[RPBE] TiP2 (Pnma), compare: mixture: volume in RPBE = 14.55 Å³ per atom, formation energy in RPBE = -0.776 eV per atom
[r²SCAN+rVV10] tetragonal Au2Pt2S3 (I41/amd, No. 141): density = 10.03 g/cm³, energy above competing phases = 39 meV/atom, cohesive energy = 4.46 eV/atom
[DFT (r2SCAN)] hexagonal Hg2Lu (P6/mmm, No. 191): net magnetic moment = 0.00 μB/atom
[DFT (r2SCAN)] rhombohedral NaYC2O6 (R-3, No. 148): volume = 12.0 Å³/atom
[r²SCAN+U] trigonal NiSrTeO6 (P312, No. 149): formation energy = -1.66 eV/atom
[DFT (r2SCAN)] rhombohedral AlOs3Y2 (R-3m, No. 166): net magnetic moment = 0.22 μB/atom
[DFT (r2SCAN)] Li2EuCu2 (I4/mmm): volume = 19.4 Å³/atom
[DFT (r2SCAN)] B2 CoZr: density = 7.54 g/cm³, energy above competing phases = -128 meV/atom, cohesive energy = 5.53 eV/atom, states at Fermi level = 0.52 per eV per atom; vs observed: density 7.7 g/cm³
[r²SCAN+rVV10] hexagonal MoCsCl3 (P-6m2, No. 187): volume = 26.4 Å³/atom
[DFT (r2SCAN)] orthorhombic Si2BON3 (Ima2, No. 46): net magnetic moment = 0.00 μB/atom
[hybrid DFT (HSE06)] rhombohedral RhTe6Cl3 (R-3c, No. 167): computed band gap = 1.69 eV
[hybrid DFT (HSE06)] hexagonal SnKSb (P63mc, No. 186): computed band gap = 0.69 eV; vs observed: band gap 0.54 eV (powder, diffuse reflectance)